DFT results

PW91 run on Al2AsBInPSb2 (Pmm2), 1 + 1 superlattice finished: computed Eg = 0.0 eV
r²SCAN run on Al4NiRhRu2 (Pmm2) finished: E_f = -0.9 eV/atom
revPBE run on ordered Al0.5Ga0.5P (P-4m2), 3 + 3 superlattice (remark: doubtful) finished: CBM effective mass = 0.36 m_0
r²SCAN run on CoRu2W (P-6m2) finished: density of states within about 0.4 eV of the Fermi energy = 0.997 states/eV per atom, near-EF spin polarization = -19.79 %, highest spin moment of any atom = 2.007 μ_B
BLYP run on NaAgCl2 (P4/mmm), 1 + 1 superlattice finished: atomic volume = 24 Å³ per atom
r2SCAN+D3(BJ) run on ordered Hf0.5Zr0.5SSe0.5Te0.5 (Pm), 2 + 2 superlattice finished: average bond length from Hf to its 6 closest atoms = 2.656 Å, average bond length from Zr to its 6 closest atoms = 2.677 Å
PBE run on ordered Zr0.5Ti0.5Si (Pmn21) finished: lattice constant a = 3.729 Å, lattice parameter b = 6.769 Å, lattice constant c = 5.182 Å, ρ_calc = 4.958 g cm⁻³, average nearest-neighbor distance ⟨dNN⟩ = 2.546 Å, average bond length from Ti to its 7 closest atoms = 2.656 Å
PBE run on TiNbMo2 (C2/m) finished: atomic volume = 16 Å³ per atom
PBE run on ordered MgTe0.5Se0.5 (P4/nmm), 2 + 2 superlattice (remark: doubtful) finished: mean clamped-ion dielectric constant = 7.771, isotropically averaged refractive index n(λ → ∞) = 2.788
PBEsol run on wurtzite AlN finished: mean clamped-ion dielectric constant = 4.563, isotropically averaged refractive index n(λ → ∞) = 2.136, double refraction (ne − no) = 0.054; vs lab value: electronic permittivity 4.6, refractive index 2.11 (at 1550 nm, 300 K)
PBE+D3 run on InSe, free-standing 2D crystal, two layers, turned 180°, Se over Se finished: ionization potential (IP) = 5.7 eV
PBE run on tetragonal WSi2 (I4/mmm) finished: density of states within about 0.4 eV of the Fermi energy = 0.136 states/eV per atom, polycrystalline shear modulus in the Voigt-Reuss-Hill approximation = 190.2 GPa, VRH Young's modulus = 442.2 GPa, elastic stiffness coefficient c11 = 421.5 GPa, elastic stiffness coefficient c12 = 114.1 GPa, elastic stiffness coefficient c13 = 92.52 GPa; vs lab value: shear modulus 204 GPa, Young's modulus 467.9 GPa, C11 442.8 GPa, C12 121.7 GPa, C13 81 GPa